First-principles data

- Mo₅RuAl₂ (P4̄m2), Cd atom occupying an Al lattice site, 1 in 8: r2SCAN meta-GGA density of states within about 0.4 eV of the Fermi level 0.540 states/eV per atom
- In₇AlAs₅Sb₃ (Pm), neutral In vacancy (site 7 of 7), 32-atom cell: r2SCAN meta-GGA (remark: doubtful) net spin moment of the cell 0.499 μB, largest spin moment on one atom 0.059 μB
- ZnVO₃ (001) surface (P1̄), 15.0 Å film: GGA-PBEsol net moment 0.20 μB/atom
- InSbSe (Cm), sheet, 1 layer: HSE06+D3 cleavage energy 0.19 J/m2
- Nb₄Fe₂NiPtSn₄ (I4̄): WC volume 18.0 Å³/atom
- Cd₄ZnHgTe₆ (P1): r2SCAN meta-GGA hole mass (harmonic mean over directions) 0.183 m_e, energy of mixing from Cd2HgTe3 and Cd2ZnTe3 in the Cc structure 2.275 meV/atom
- TiPtGa (P6₃/mmc): r2SCAN meta-GGA density of states within about 0.2 eV of the Fermi level 0.566 states/eV per atom
- Ti2Au2C (R-3m): GGA-PBEsol lowest optical phonon at the zone centre (negative if imaginary) 55.26 cm⁻¹
- In₂TeSe (P3̄m1), freestanding sheet, 1 layer: DFT-LDA energy of formation -0.32 eV/atom
- ZrAu₂Al₂ (100) surface (P4/nmm), 4.1 Å film: v2-sregTM density of states within about 0.2 eV of the Fermi level 0.771 states/eV per atom
- MgCdIn₄O₈ (C2/m), Ge atom occupying an In lattice site (6-fold site), 1 in 8: r2SCAN meta-GGA lattice constant a 10.89 Å, lattice constant b 6.392 Å, lattice constant c 6.318 Å, mean distance from the doped site to its 6 nearest neighbours 1.953 Å, change in volume per atom -1.760 %
- Cd₃S₂Se (Pmn2₁), Zn atom occupying a Cd lattice site (next to 4 S), 1 in 12: r2SCAN meta-GGA lattice constant a 4.184 Å, lattice constant b 12.61 Å, lattice constant c 5.893 Å, mean distance from the doped site to its 4 nearest neighbours 2.376 Å, change in volume per atom -2.136 %
- Rb₂NiH₄ (I4/mmm): GAM calculated smallest direct gap 1.395 eV
- pyrite-type magnesium dioxide (110) surface, 5.1 Å film: GGA-PBEsol calculated smallest direct gap 1.978 eV; vs experiment: MgO2 (Pa-3): optical gap 4.41 eV (nanostructure, UV-Vis absorption)
- ZrGaAl₂ (P4/mmm), neutral Al vacancy, 32-atom cell: GGA-PBEsol density of states within about 0.4 eV of the Fermi level 0.393 states/eV per atom
- Al₂S₂Se (I4₁md), neutral S vacancy, 40-atom cell, from the pure elements: PET-MAD-S 1.6 (machine-learned potential) defect formation energy 3.94 eV
- MnRu₂RhGa₂ (C2/m): AM05 (remark: not the ground state) net moment 0.50 μB/atom
- Au4GeSb3 (Pm-3m), neutral Au vacancy (next to 6 Sb), 32-atom cell: r2SCAN meta-GGA density of states within about 0.4 eV of the Fermi level 0.430 states/eV per atom
- CrTi₂ZrN₄ (P4/mmm), neutral Ti on the Zr site, 32-atom cell: GGA-PBEsol (remark: doubtful) net spin moment of the cell 9.411 μB
- SrScCuTe3 (Cmcm), (110) surface, 4.0 Å film: GAM (remark: doubtful: it includes the strain energy of another functional's geometry) surface energy 0.35 J/m2
- SrCaO₄ (010) surface (C2/m), 9.5 Å film: HSE06 hybrid DFT calculated band gap 3.87 eV
- W₆Mo (101) surface (I4/mmm), 9.4 Å film: r2SCAN+SOC work function 4.04 eV
- H₆AsNO₄ (I4̄2d), S atom occupying a N lattice site, 1 in 4: DD-r2SCANH (remark: doubtful: the cell's symmetry or starting geometry may have kept it from a lower structure) calculated widest gap near the Fermi level 3.731 eV, calculated gap between filled and empty levels 3.731 eV, largest spin moment on one atom 0.153 μB
- Ta3CSe3 (R-3), sheet, 2 layers: rVV10 cleavage energy 0.51 J/m2